* wurtzite-derived BeCN₂: HSE06 theoretical direct gap Eg^dir 7.18 eV, ρ 3.36 g/cm³
* Be₃SiO₅ [P1̄]: HSE06 theoretical direct gap Eg^dir 7.60 eV
* Cs2LiBiO3 [P21/m]: HSE06 theoretical direct gap Eg^dir 3.87 eV, theoretical SOC-corrected band gap 3.85 eV, ρ 4.93 g/cm³, energy relative to the most stable decomposition products 16 meV atom⁻¹
* ZnGa₂SiSb₄ [Pmn2₁]: HSE06+D3 theoretical direct gap Eg^dir 0.94 eV, theoretical SOC-corrected band gap 0.73 eV, ρ 5.55 g/cm³, energy relative to the most stable decomposition products 41 meV atom⁻¹
* AuGaTe₂ [Ibam]: HSE06 theoretical direct gap Eg^dir 1.22 eV, ρ 6.73 g/cm³, energy relative to the most stable decomposition products -30 meV atom⁻¹
* Ra₂BaCoO₄(O₂) [P1̄]: r²SCAN+U theoretical direct gap Eg^dir 1.33 eV, theoretical SOC-corrected band gap 1.32 eV
* BiSbS3 [Pnma]: HSE06+D3 theoretical direct gap Eg^dir 1.77 eV, ρ 6.08 g/cm³, energy relative to the most stable decomposition products 5 meV atom⁻¹
* MgF₂ [Pnma]: r²SCAN+U theoretical direct gap Eg^dir 7.89 eV [lab value: MgF2 (P42/mnm): band gap = 12.4 eV (reflectance)]
* Cs₂KCrF₆ [Fm3̄m]: HSE06 theoretical direct gap Eg^dir 5.96 eV
* SrZn(CN₂)₂ [I4₁/acd]: r²SCANh theoretical direct gap Eg^dir 4.88 eV, ρ 3.78 g/cm³
* AlTaO₄ [I4₁md]: HSE06 theoretical direct gap Eg^dir 4.31 eV, theoretical SOC-corrected band gap 4.29 eV
* NpO3 [R-3c]: r²SCAN theoretical direct gap Eg^dir 1.75 eV